orthorhombic Mn<sub>3</sub>Fe<sub>2</sub>Co<sub>2</sub> (Fmmm, #69) | PBEsol | ΔH<sub>f</sub>: 0.10 eV per atom
orthorhombic lead tetroxide (Pb<sub>3</sub>O<sub>4</sub>) (Pbam, #55), at 6 GPa | BEEF-vdW | theoretical direct band gap: 1.432 eV
orthorhombic C<sub>2</sub>H<sub>6</sub>Br<sub>5</sub>SeTa (Cmc2<sub>1</sub>, #36), at 4 GPa | PET-OMat-S+D3(BJ) (machine-learned potential) | atomic volume: 16.2 A^3/atom
tetragonal La<sub>2</sub>TaPt<sub>4</sub>Si<sub>3</sub> (P-4m2, #115), on the lattice of Ca2TaPt4Si3 | PET-OMat-S (machine-learned potential) | K<sub>0</sub>: 172 GPa
monoclinic Na<sub>4</sub>IrS<sub>4</sub> (C2/m, #12) | vdW-DF-cx (remark: not the ground state) | total magnetic moment per atom: 0.00 μ_B/atom
orthorhombic TiNbMo<sub>14</sub> (Cmmm, #65), -1.5% uniaxial strain along [001] | PBEsol | atomic volume: 15.4 A^3/atom
tetragonal Mg<sub>5</sub>RhCu (P4/mmm, #123), on the lattice of Mg5RhAg | HSE06 | K<sub>0</sub>: 49 GPa
hexagonal W<sub>2</sub>TiS<sub>6</sub> (P-6m2, #187) | HSE06 (remark: doubtful: it includes the strain energy of another functional's geometry) | ΔH<sub>f</sub>: -1.01 eV per atom
indium beta-alumina (InAl<sub>11</sub>O<sub>17</sub>), +2% biaxial strain in the (10-10) plane, other dimensions held | r2SCAN (remark: without LO-TO splitting) | highest phonon wavenumber at q = 0 (without LO–TO splitting): 939 cm⁻¹
tetragonal Sr<sub>4</sub>Sc<sub>2</sub>C (I4<sub>1</sub>/amd, #141) | SevenNet-l3i5 (machine-learned potential) | atomic volume: 35.0 A^3/atom
trigonal ordered Mg<sub>0.5</sub>Cd<sub>0.5</sub>Te (P-3m1, #164) | LDA | density of states within about 0.4 eV of the Fermi energy: 0.198 states/eV per atom
monoclinic SnMn<sub>2</sub>SeS<sub>2</sub> (C2/m, #12) | PBEsol (remark: not the ground state) | atomic volume: 17.4 A^3/atom
tetragonal Ir<sub>4</sub>Ag<sub>3</sub> (I4/mmm, #139) | HSE06 | density of states within about 0.2 eV of the Fermi energy: 0.427 states/eV per atom
triclinic C<sub>2</sub>Cl<sub>16</sub>Si<sub>6</sub> (P-1, #2) | HSE06+D3(BJ) | atomic volume: 24.2 A^3/atom
rhombohedral MoSn<sub>2</sub>S<sub>3</sub>Se<sub>3</sub> (R3, #146) | rev-vdW-DF2 | atomic volume: 23.7 A^3/atom
tetragonal Ta<sub>2</sub>FeZn (P4/mmm, #123) | HSE06 | theoretical energy gap: 0.00 eV
hexagonal Ti<sub>6</sub>PdSe<sub>2</sub> (P-62m, #189) | PET-OMat-S (machine-learned potential) | K<sub>0</sub>: 131 GPa
monoclinic C<sub>14</sub>H<sub>18</sub>Ag<sub>2</sub>Cl<sub>4</sub>N<sub>2</sub> (C2/m, #12), -1.5% biaxial strain in the (001) plane | HSE06+D3 | theoretical direct band gap: 1.669 eV | strain energy: 0.383 meV/atom | direction-averaged in-plane stress σ<sub>ip</sub> (positive for tension): -0.402 GPa
trigonal Nb<sub>3</sub>Al<sub>2</sub>Mo<sub>4</sub> (P-3m1, #164), -4.5% uniaxial strain along [1-100], other dimensions held | r2SCAN | average nearest-neighbor distance: 2.619 Å | min. Nb–1NN distance: 2.581 Å | largest Nb–ligand distance in the first coordination shell: 3.196 Å
monoclinic H<sub>4</sub>MnO<sub>2</sub>Cl<sub>2</sub> (C2/m, #12) | mBJ (remark: not the ground state; doubtful) | harmonic mean of the directional hole effective masses: 2.610 m₀
orthorhombic Ti<sub>2</sub>In<sub>3</sub> (Fdd2, #43) | LDA | density of states within about 0.2 eV of the Fermi energy: 0.677 states/eV per atom
cubic TaMo<sub>2</sub> (Fd-3m, #227) | r2SCAN | ΔH<sub>f</sub>: 0.04 eV per atom
cubic CrIr<sub>7</sub> (Fm-3m, #225) | LDA | K<sub>0</sub>: 384 GPa
monoclinic C<sub>14</sub>H<sub>10</sub>N<sub>4</sub>S<sub>4</sub> (C2/m, #12), -3.6% uniaxial strain along [001], other dimensions held | r2SCAN+D3(BJ) | density of states within about 0.4 eV of the Fermi energy: 0.168 states/eV per atom | strain energy: 3.479 meV/atom | σ (uniaxial, tension positive): -3.315 GPa
PbGe4O9 (C2), +3.6% uniaxial strain along [100] | LAK | theoretical energy gap: 4.21 eV
tetragonal Cs<sub>2</sub>ScCl<sub>5</sub> (P4/mmm, #123) | rSCAN | theoretical energy gap: 3.97 eV
tetragonal CrPd<sub>3</sub> (I4/mmm, #139), at 5 GPa | PBEsol+DMFT | maximum PM-phase persistent d-shell moment: 4.170 μ_B | largest instantaneous d-shell magnetic moment: 4.285 μ_B
orthorhombic VZnHgGa (Amm2, #38) | r2SCAN | atomic volume: 15.7 A^3/atom
CsPbCoH6 (Cm) | MGGAC | theoretical energy gap: 2.32 eV
triclinic Ta<sub>4</sub>Nb<sub>7</sub> (P-1, #2) | PBEsol | atomic volume: 17.6 A^3/atom
cubic CaSiO3 perovskite (Pm-3m) | PBEsol+D3 | atomic volume: 9.1 A^3/atom; vs measured: CaSiO3 (P-1): volume 12.18 Å³/atom (diffraction)
rhombohedral Mg<sub>2</sub>ZrPbO<sub>6</sub> (R3, #146), on the lattice of Mg2ZrSnO6 | r2SCAN | stiffness matrix element C33: 236.4 GPa | stiffness matrix element C44: 87.11 GPa | Poisson's ratio (Voigt–Reuss–Hill average): 0.291 | speed of sound (longitudinal, polycrystalline): 6.593 km s⁻¹ | v<sub>t</sub> (polycrystal): 3.579 km s⁻¹ | θ<sub>D</sub> from the mean sound velocity: 529.4 K